r2SCAN run on Bi2Ba6Te3O18 [Immm, no. 71] (remark: has imaginary modes) finished: ε∞ = 4.41, refractive index (RI) = 2.10, birefringence magnitude = 0.025, below-bandgap Fresnel reflectance = 0.126, electronic polarizability = 58.6 Å³ per formula unit, highest polar longitudinal optical phonon frequency = 718 1/cm
HSE06 run on cubic RbCdF3 [Pm-3m] finished: ε∞ = 2.22, refractive index (RI) = 1.49, birefringence magnitude = 0.000, below-bandgap Fresnel reflectance = 0.039, electronic polarizability = 5.94 Å³ per formula unit
HSE06 run on beta′-NiLiPO4 finished: ε∞ = 3.06, refractive index (RI) = 1.75, birefringence magnitude = 0.027, below-bandgap Fresnel reflectance = 0.074, electronic polarizability = 6.50 Å³ per formula unit [expt.: NiLiPO4 (Pnma): refractive index 1.709 (single crystal, at 632.8 nm, middle principal value, Brewster angle)]
HSE06 run on Bi2SmO4Cl [P4/mmm, no. 123] finished: ε∞ = 4.89, refractive index (RI) = 2.21, birefringence magnitude = 0.154, below-bandgap Fresnel reflectance = 0.142, electronic polarizability = 18.5 Å³ per formula unit
HSE06 run on Y3Mg2Sb3O14 [R-3m] finished: ε∞ = 3.62, refractive index (RI) = 1.90, birefringence magnitude = 0.003, below-bandgap Fresnel reflectance = 0.097, electronic polarizability = 29.6 Å³ per formula unit
HSE06 run on TaEuNaKO5 [P4/nmm, no. 129] finished: ε∞ = 3.22, refractive index (RI) = 1.79, birefringence magnitude = 0.059, below-bandgap Fresnel reflectance = 0.081, electronic polarizability = 13.5 Å³ per formula unit
HSE06 run on Cr2SrF6 [C2/m, no. 12] finished: ε∞ = 2.16, refractive index (RI) = 1.47, birefringence magnitude = 0.038, below-bandgap Fresnel reflectance = 0.036, electronic polarizability = 9.19 Å³ per formula unit
r2SCAN run on Pd3TlO4 [Fm-3m, no. 225] finished: ε∞ = 10.7, lattice contribution to the static dielectric constant = 17.7, refractive index (RI) = 3.27, birefringence magnitude = 0.000, below-bandgap Fresnel reflectance = 0.283, electronic polarizability = 20.3 Å³ per formula unit
HSE06 run on Li4Be3P3O12Cl sodalite finished: ε∞ = 2.38, refractive index (RI) = 1.54, birefringence magnitude = 0.000, below-bandgap Fresnel reflectance = 0.045, electronic polarizability = 19.3 Å³ per formula unit
r2SCAN run on AlBiF6 [R-3, no. 148] finished: ε∞ = 2.41, lattice contribution to the static dielectric constant = 6.57, refractive index (RI) = 1.55, birefringence magnitude = 0.006, below-bandgap Fresnel reflectance = 0.047, electronic polarizability = 8.46 Å³ per formula unit
r²SCAN+U and HSE06 run on NiCu2O3 [Pmmn, no. 59] finished: ε∞ = 5.46, lattice contribution to the static dielectric constant = 5.11, refractive index (RI) = 2.34, birefringence magnitude = 0.379, below-bandgap Fresnel reflectance = 0.161, electronic polarizability = 8.41 Å³ per formula unit
HSE06 run on CaHfP2O8 [C2/m, no. 12] finished: ε∞ = 2.79, refractive index (RI) = 1.67, birefringence magnitude = 0.024, below-bandgap Fresnel reflectance = 0.063, electronic polarizability = 14.0 Å³ per formula unit
HSE06 run on PdMnBi2O6 [R3, no. 146] finished: ε∞ = 10.7, refractive index (RI) = 3.27, birefringence magnitude = 0.108, below-bandgap Fresnel reflectance = 0.282, electronic polarizability = 23.5 Å³ per formula unit
HSE06 run on HfCa4N4 [P-1, no. 2] finished: ε∞ = 5.04, refractive index (RI) = 2.24, birefringence magnitude = 0.040, below-bandgap Fresnel reflectance = 0.147, electronic polarizability = 20.7 Å³ per formula unit
HSE06 run on spinel MnLu2Se4 finished: ε∞ = 5.98, refractive index (RI) = 2.45, birefringence magnitude = 0.000, below-bandgap Fresnel reflectance = 0.176, electronic polarizability = 27.2 Å³ per formula unit
r2SCAN run on MoNaKO2F4 [P4/nmm, no. 129] (remark: has imaginary modes) finished: ε∞ = 2.29, refractive index (RI) = 1.51, birefringence magnitude = 0.142, below-bandgap Fresnel reflectance = 0.042, electronic polarizability = 10.5 Å³ per formula unit, highest polar longitudinal optical phonon frequency = 955 1/cm
HSE06 run on VSnMgF6 [P-31c, no. 163] finished: ε∞ = 2.56, refractive index (RI) = 1.60, birefringence magnitude = 0.013, below-bandgap Fresnel reflectance = 0.053, electronic polarizability = 10.3 Å³ per formula unit
r2SCAN run on thenardite-type Cd2SiO4 finished: ε∞ = 3.67, lattice contribution to the static dielectric constant = 7.11, refractive index (RI) = 1.92, birefringence magnitude = 0.072, below-bandgap Fresnel reflectance = 0.099, electronic polarizability = 9.85 Å³ per formula unit [expt.: size of the birefringence 0.014 (at 589 nm)]
HSE06 run on C6H12MnO14P2 [P-1, no. 2] finished: ε∞ = 2.53, refractive index (RI) = 1.59, birefringence magnitude = 0.185, below-bandgap Fresnel reflectance = 0.052, electronic polarizability = 26.1 Å³ per formula unit
r²SCAN+U and HSE06 run on SrCaFeP2O8 [P-1, no. 2] finished: ε∞ = 2.81, lattice contribution to the static dielectric constant = 5.82, refractive index (RI) = 1.67, birefringence magnitude = 0.028, below-bandgap Fresnel reflectance = 0.064, electronic polarizability = 14.8 Å³ per formula unit
r2SCAN run on Sr2ZnSnS5 [Cmc21] finished: ε∞ = 5.88, lattice contribution to the static dielectric constant = 11.4, refractive index (RI) = 2.42, birefringence magnitude = 0.097, below-bandgap Fresnel reflectance = 0.173, electronic polarizability = 31.0 Å³ per formula unit
r2SCAN run on SrCu2F8 [I422] (remark: has imaginary modes) finished: ε∞ = 2.46, refractive index (RI) = 1.57, birefringence magnitude = 0.069, below-bandgap Fresnel reflectance = 0.049, electronic polarizability = 12.5 Å³ per formula unit, highest polar longitudinal optical phonon frequency = 714 1/cm
r²SCAN and r²SCAN+rVV10 run on MoWS4 [P-3m1, no. 164] finished: ε∞ = 11.2, lattice contribution to the static dielectric constant = 0.06, refractive index (RI) = 3.34, birefringence magnitude = 1.371, below-bandgap Fresnel reflectance = 0.291, electronic polarizability = 20.0 Å³ per formula unit
r2SCAN run on Ca2P2O7·2H2O [P-1] finished: ε∞ = 2.50, lattice contribution to the static dielectric constant = 3.77, refractive index (RI) = 1.58, birefringence magnitude = 0.027, below-bandgap Fresnel reflectance = 0.050, electronic polarizability = 14.8 Å³ per formula unit